With r2SCAN+D3(BJ), we obtain for the (110) surface plane of CuAu-type LiBi (11.8 Å film) a theoretical band gap of 0.00 eV. Measurements on bulk LiBi (P4/mmm) find a band gap of 0 eV (a metal, no gap).
With PET-OMat-S (machine-learned potential), we obtain for the (112̄0) surface plane of CoAl₃ (space group R3̄m, rhombohedral) (7.0 Å film) a surface energy of 1.35 J/m2.
With optB86b-vdW, we obtain for Al substituting for Sn (9-fold site) in SnPS3 (space group Pc) (25% Al) a net spin moment of the cell of 0.999 μB and a largest spin moment on one atom of 0.243 μB.
Calculations on Mg₃STe₂ (space group P3̄m1, trigonal) with revPBE+D3(BJ) yield a theoretical band gap of 0.50 eV.